How well do first-principles methods describe FeNbO4 (P2/c)?

Band gap: calculated: r2SCAN+U 2.90 eV | experiment: 2.04 eV (optical gap, monoclinic, powder, diffuse reflectance)
Volume: calculated: r2SCAN+U 12.4 Å³/atom | experiment: 10.82 Å³/atom (diffraction)